Calculated properties

| Compound | Symmetry | Case | experiment | Functional | Remark | Computed band gap [eV] |
|---|---|---|---|---|---|---|
| IrCu₅ | R32 | -2.25% (10-10) biaxial strain | - | MGGAC | - | 0.0 |
| Nb₃WFe₂ | P4/mmm | treated as non-magnetic | - | DFT-PBEsol | - | 0.0 |
| CuPTe₃ | P4₂/mnm | -2.25% (001) biaxial strain | - | MS-PBEl | - | 0.0 |
| MgCd4O5 | I4/m | -2% uniaxial strain along [100] | - | DFT-HSE06 | - | 1.3 |
| FeCu₃C₆N₆ | P-31m | fixed FeAg₃C₆N₆ cell | - | WC | - | 0.0 |
| Cs₂La₂TeSe₃ | P3m1 | +1% (11-20) biaxial strain | - | evGW0@r2SCAN | - | 2.9 |
| Al₂PAs | Pmn2₁ | under uniaxial strain of +2.4% in the [010] direction | - | DD-r2SCANH | - | 2.3 |
| CH₄P₂Se | P2₁2₁2 | at 0.5 GPa | - | HSE06+D3 | - | 1.7 |
| α-CF4 | C2/c | at 1 GPa | - | r2SCAN+D3(BJ) | - | 10.7 |
| C4H6N6O3 | C2/c | +2.4% biaxial strain in the (001) plane | - | r2SCAN+D3(BJ) | - | 2.6 |
| Au4AgAl | C2/m | - | - | DFT-r2SCAN | - | 0.0 |
| CdI2-type hafnium disulphide | - | - | band gap 2.0 eV (indirect) | HSE06+D3(BJ) | - | 1.8 |
| Mg₂ZrTiO₆ | R3 | -1.2% (11-20) biaxial strain | - | DFT-HSE06 | - | 5.2 |
| Ag₂CdZrSSe₃ | Amm2 | - | - | DFT-PBEsol | - | 0.6 |
| ScP | Fm-3m | on the lattice of GaP | unstrained ScP (Fm-3m): band gap 1.1 eV (p to d gap) | HSE12s | - | 0.0 |
| orthorhombic MnCoSi | - | (001) biaxial strain, ε_∥ = +3%, ε_⊥ = 0 | - | AM05 | - | 0.0 |
| C₈H₉NO | P-1 | - | - | evGW0@r2SCAN | - | 6.3 |
| Mn₄Pd₄Ni | I4/mmm | - | - | PBEsol+DMFT | - | 0.0 |
| C10H10Fe | P21/c | at 3 GPa | - | GW (G0W0@HSE06) | - | 5.3 |
| In₆NSb₂PAs₂ | Cm | +2.4% (001) biaxial strain | - | TM | - | 0.0 |
| δ-Ni₅Ga₃ | - | - | - | DFT-HSE06 | - | 0.0 |
| Hg₂Sn₂AsSb₃ | C2 | - | - | vdW-DF2 | - | 0.0 |
| SnBi2PbO6 | R3 | on the lattice of FeBi2PbO6 | - | GW (G0W0@r2SCAN) | - | 2.3 |
| Sr₄SiGeO₈ | Cmmm | - | - | M06-2X | - | 8.6 |
| GaAl4As4Sb | Imm2 | -0.75% biaxial strain in the (001) plane | - | DFT-r2SCAN | - | 1.3 |
| RhPdO₂ | R-3m | - | band gap 0 eV (metallic, no gap) | WC | - | 0.0 |
| AuCl₃ (gold trichloride) | P2₁/c | at 8 GPa | - | evGW0@PBEsol | - | 2.3 |
| Co₄PdPt₃ | P-6m2 | fixed Co₄Ni₃Pd cell | - | DFT (LDA) | - | 0.0 |
| SrRu₂Ge₂ | I4/mmm | - | - | DFT-HSE06 | - | 0.0 |
| C₄Cl₄S₃ | P-1 | at 1 GPa | - | B3PW91 | - | 3.4 |
| CH₄N₂Se | Pmc2₁ | fixed CH₄N₂S cell | - | optB88-vdW | doubtful: a control may not isolate what it is meant to, or may not be quite as described | 2.9 |
| Li7TaO6 | R3 | +1.5% shear strain between [0001] and [11-20] | - | DFT-PBEsol | - | 4.4 |